## Bi5Ni5Th6Sb3 in P1, #1
r2SCAN meta-GGA results
E_form: -0.84 eV per atom

## MnNa2S6 in R-3, #148
r2SCAN meta-GGA results
E_form: -0.68 eV per atom

## CuNa2P4O12 in C2/c, #15
r2SCAN meta-GGA results
E_form: -2.21 eV per atom

## KSrTiNbO6 in Pmn21
r2SCAN meta-GGA results
E_form: -3.11 eV per atom

## CoBa2O3 in P-1, #2
r2SCAN+U results
E_form: -2.36 eV per atom

## K2EuSnI6 in C2
r2SCAN meta-GGA results
E_form: -1.39 eV per atom

## Bi2S3 in R-3c
r2SCAN+rVV10 results
E_form: -0.39 eV per atom
expt.: Bi2S3 (Pnma): formation enthalpy -143 kJ/mol

## Pd4RhCsAs3 in Cmcm, #63
r2SCAN meta-GGA results
E_form: -0.45 eV per atom

## Fe3Te3O14 in P1
r2SCAN+U results
E_form: -1.22 eV per atom

## VCsBr3 in P63/mmc, #194
r2SCAN+U+rVV10 results
E_form: -1.62 eV per atom

## YPtAl in Pnma
r2SCAN meta-GGA results
E_form: -1.24 eV per atom

## Mo2Fe3O10 in P-1, #2
r2SCAN+U results
E_form: -1.76 eV per atom

## SnPtTh in F-43m, #216
r2SCAN meta-GGA results
E_form: -1.18 eV per atom

## Ba2KIO6 in Fm-3m, #225
r2SCAN meta-GGA results
E_form: -1.92 eV per atom

## MnCl3 (manganese trichloride) in R-3c, #167
r2SCAN+rVV10 results
E_form: -1.34 eV per atom

## Cs2AuP in Cmcm
r2SCAN+rVV10 results
E_form: -0.59 eV per atom

## Sr2NaBrO6 in C2/m, #12
r2SCAN meta-GGA results
E_form: -1.55 eV per atom

## ZnNd2BaS5 in I4/mcm, #140
r2SCANh results
E_form: -2.15 eV per atom

## MnMgPN3 in Cc, #9
r2SCAN+rVV10 results
E_form: -0.94 eV per atom

## SnO in Pmn21
r2SCAN+rVV10 results
E_form: -1.33 eV per atom
expt.: SnO (P4/nmm): formation enthalpy -280.7 kJ/mol (298 K)

## LiH2PO4·H2O in P1, #1
r2SCAN+D4 results
E_form: -1.69 eV per atom

## RuScSr2O6 in P21/c, #14
r2SCAN meta-GGA results
E_form: -2.78 eV per atom

## LiLaSiO4 in I-4
HSE06 hybrid DFT results
E_form: -3.07 eV per atom

## Cs2MnBr4 (cesium tetrabromomanganate(II)) in Pnma, #62
r2SCAN+rVV10 results
E_form: -1.73 eV per atom